Compound  Symmetry  Method  Remark  Result  lab value
Mg3IrO5  C2/m  DFT-r2SCAN  -  average volume per atom 10.4 A^3/atom  -
WSi2O7  C2  r2SCAN+rVV10  -  volumetric mass density 4.16 g/cc; energy above the convex hull of competing phases 30 meV atom⁻¹; E_coh 6.53 eV per atom  -
GeNb2O5  P1  DFT-r2SCAN  -  magnetic moment 0.00 μB per atom  -
Tl2O3  R-3  DFT-r2SCAN  -  average volume per atom 15.0 A^3/atom  Tl2O3 (Ia-3): volume = 14.65 Å³/atom (diffraction)
La5Ni3Fe3O18  Cm  r2SCAN+U  -  formation enthalpy -2.36 eV per atom  -
dicobalt boride  Fddd  DFT-r2SCAN  -  volumetric mass density 8.28 g/cc; energy above the convex hull of competing phases 8 meV atom⁻¹; E_coh 5.40 eV per atom; density of states at the Fermi level 0.59 per eV per atom  Co2B (I4/mcm): density = 8100 kg/m³
Ti6MnGe  P-4m2  DFT-r2SCAN  -  volumetric mass density 5.33 g/cc; energy above the convex hull of competing phases 40 meV atom⁻¹; E_coh 4.64 eV per atom; density of states at the Fermi level 0.89 per eV per atom  -
MgCo2Si4O10F2  P-1  r2SCAN+U+rVV10  the magnetic order is undecided  magnetic moment 0.32 μB per atom  -
SrMoSiO6  P1  DFT-r2SCAN  -  volumetric mass density 4.04 g/cc; energy above the convex hull of competing phases 52 meV atom⁻¹; E_coh 6.04 eV per atom  -
CoPd5Pb2Bi2Se4  Cm  DFT-r2SCAN  -  calculated Eg 0.00 eV  -
Cu7O3  R-3  DFT-r2SCAN  -  magnetic moment 0.00 μB per atom  -
Y2SbO5  P-1  r2SCAN+rVV10  -  volumetric mass density 5.73 g/cc; energy above the convex hull of competing phases 73 meV atom⁻¹; E_coh 6.29 eV per atom  -
CoGa2O5  C2/m  r2SCAN+U  -  magnetic moment 0.00 μB per atom  -
Au4S  Pm  r2SCAN+rVV10  -  volumetric mass density 13.82 g/cc; energy above the convex hull of competing phases 40 meV atom⁻¹; E_coh 3.66 eV per atom; density of states at the Fermi level 0.20 per eV per atom  -
MoMn2C  Cmcm  DFT-r2SCAN  -  volumetric mass density 8.16 g/cc; energy above the convex hull of competing phases 141 meV atom⁻¹; E_coh 4.88 eV per atom; density of states at the Fermi level 0.61 per eV per atom  -
InSi6  P-3m1  DFT-r2SCAN  -  formation enthalpy 0.01 eV per atom  -